Calculated properties

tetragonal chromium silicide Cr₃Si₄(110) surface in I4/mmm, 4.3 Å film
functional: r2SCAN+SOC
density of states within about 0.2 eV of the Fermi level: 0.448 states/eV per atom
largest spin moment on one atom: 1.904 μB
largest orbital moment on one atom, in size: 0.002 μB

rhombohedral Ga₃Al₄P₆As in R3m, Ge_Ga (next to 4 P), 1 in 9
functional: M11
computed widest gap near the Fermi level: 1.656 eV
computed gap between filled and empty levels: 0.000 eV

tetragonal intermetallic RhPt₄Al₅(110) surface in P4/m, 19.1 Å film
functional: r2SCAN+SOC
remark: doubtful: it includes the strain energy of another functional's geometry
surface energy: 1.73 J/m2

Hf3ZrNi6 in Cm
functional: PET-OMat-S (machine-learned potential)
bulk modulus: 157 GPa

tetragonal Y₂MnAsO₈(100) surface in I4̄m2, 10.6 Å film
functional: r2SCAN+rVV10
net moment: 0.17 μB/atom

In2Al5As6Sb in Cm, neutral As-on-Al antisite (site 2 of 5), 42-atom cell
functional: DD-r2SCANH
computed widest gap near the Fermi level: 1.278 eV
computed gap between filled and empty levels: 1.278 eV

orthorhombic lanthanum nickel antimonide La₂NiSb in Pnma
functional: r2SCAN
density of states within about 0.4 eV of the Fermi level: 0.735 states/eV per atom

trigonal intermetallic Mg₃RhAg₂ in P3̄m1
functional: PBEsol
energy of formation: -0.31 eV/atom

Pt4Ni2GeSi2 in Pm
functional: r2SCAN+rVV10
density of states within about 0.4 eV of the Fermi level: 0.257 states/eV per atom

rhombohedral lanthanum rhodium selenide La₂RhSe(112̄0) surface in R3̄m, 6.2 Å film
functional: HSE06
computed band gap: 0.00 eV

trigonal Mg₃Cd₃S₄Te₂ in P3m1, As_Te (next to 3 Cd and 1 Mg), 1 in 8
functional: r2SCAN+D3(BJ)
remark: doubtful: the moment doesn't fit the electron count, so bands are partly filled on this k-mesh
net spin moment of the cell: 0.556 μB
largest spin moment on one atom: 0.169 μB

monoclinic Al₃BAs₄ in Cm
functional: GFN1-xTB (tight binding)
elastic Debye temperature: 306.5 K

gamma-molybdenum monocarbide in P6̄m2, Zn_Mo, 1 in 18
functional: LDA
remark: doubtful: it includes the strain energy of another functional's geometry
substitution energy: 4.39 eV

orthorhombic In₃Ga₂AsSb₄(100) surface in Imm2, 4.4 Å film
functional: r2SCAN+D4
electron affinity: 3.91 eV

monoclinic copper aluminum gallium bromide Cu₂AlGaBr₈ in C2
functional: MN12-L
mean electron mass: 0.38 m_e

rhombohedral Sr₂AsI(112̄0) surface in R3̄m, 18.2 Å film
functional: EV93
electron affinity: 2.00 eV

trigonal ordered ZnSe₀.₁₂₅Te₀.₈₇₅ in P3m1, v_Zn× (site 3 of 8), 48-atom cell, from the pure elements
functional: PBEsol
remark: doubtful
defect formation energy: 2.36 eV

orthorhombic palladium gallium germanide Pd₈Ga₂Ge(001) surface in Immm, 11.4 Å film
functional: HSEsol
density of states within about 0.2 eV of the Fermi level: 0.296 states/eV per atom

monoclinic AsP in P2₁/m, two-dimensional structure, 4 layers
functional: HSE06+D3(BJ)
computed band gap: 0.88 eV
measured: bulk P0.5As0.5 (alloy, Cmce): band gap = 0.26 eV (absorption edge from polarised infrared reflection)

monoclinic FeAsTe in P2₁/c
functional: HSE06
computed band gap: 1.51 eV

rhombohedral barium magnesium yttrium selenide Ba₃MgY₃Se₈ in R3̄m, Te_Se (6-fold site), 1 in 16
functional: r2SCAN
substitution energy: 1.19 eV

L12 AuCu₃, Zn_Au, 1 in 8
functional: PET-OMat-S (machine-learned potential)
substitution energy: 0.03 eV

tetragonal silver indium antimonide AgIn₅Sb(100) surface in I4mm, 4.9 Å film
functional: r2SCAN
remark: doubtful: the cell's symmetry or starting geometry may have kept it from a lower structure
work function: 4.07 eV

monoclinic SbAsTe₃ in C2/m, two-dimensional structure, 1 layer
functional: rVV10
cleavage energy: 0.49 J/m2

trigonal titanium copper germanide Ti₃Cu₄Ge₂ in P31m, Cu_Ti×, 27-atom cell
functional: LDA
density of states within about 0.4 eV of the Fermi level: 0.577 states/eV per atom

alpha-PbO2-type SnO2 in Pbcn, Cu substituting for Sn, 1 in 16
functional: r2SCAN+rVV10
remark: doubtful: it includes the strain energy of another functional's geometry
substitution energy: 6.30 eV

rhombohedral ordered Cs₁.₅K₁.₅As in R3̄m
functional: SevenNet-l3i5 (machine-learned potential)
volume: 50.6 Å³/atom

tetragonal PH₄I in P4/nmm
functional: HSE06+D3
volume: 15.4 Å³/atom

triclinic titanium silver fluoride TiAgF₆ in P1̄
functional: HSE06
computed gap between filled and empty levels: 2.537 eV
largest spin moment on one atom: 0.702 μB

orthorhombic Mg₂ZnSSe₂(100) surface in Cmc2₁, 6.2 Å film
functional: HSE06
mean distance to the nearest neighbour: 2.448 Å
distance between the film's outermost nuclei: 4.260 Å
shortest distance between two atoms: 2.432 Å

monoclinic lanthanum ruthenium silicide LaRuSi₂(010) surface in P2₁/m, 6.1 Å film
functional: PET-MAD-S 1.6 (machine-learned potential)
surface energy: 1.53 J/m2

hexagonal molybdenum ditelluride in P6₃mc, two-dimensional structure, 2 layers
functional: r2SCAN
computed band gap: 1.14 eV
measured: MoTe2 (phase not stated): optical gap = 1.1 eV (monolayer, A-exciton energy)